C6Br6 (P21/c): theory against experiment

### Bulk modulus
| source | value | notes |
|---|---|---|
| rVV10 | 16.9 GPa | calculated |
| PET-MAD-S 1.6+D3(BJ) (machine-learned potential) | 13.08 GPa | calculated |
| r2SCAN+D3(BJ) | 12 GPa | calculated |
| experiment | 9.1 GPa | experimental value quoted from Vaidya and Kennedy 1971 |